Computed values

Ta-Co-Al compound TaCoAl (P-62m, No. 189) by MACE-MPA-0 (machine-learned potential) → cell volume per atom 14 A^3/atom
tantalum silicide (Ta3Si) (I-4, No. 82) by r2SCAN meta-GGA → cell volume per atom 17 A^3/atom
V2MoCr (P4/mmm) by r2SCAN+rVV10 → cell volume per atom 13 A^3/atom
NaCl-type HgTe by MS2 → cell volume per atom 27 A^3/atom; vs observed: HgTe (F-43m): volume = 33.70 Å³/atom (diffraction)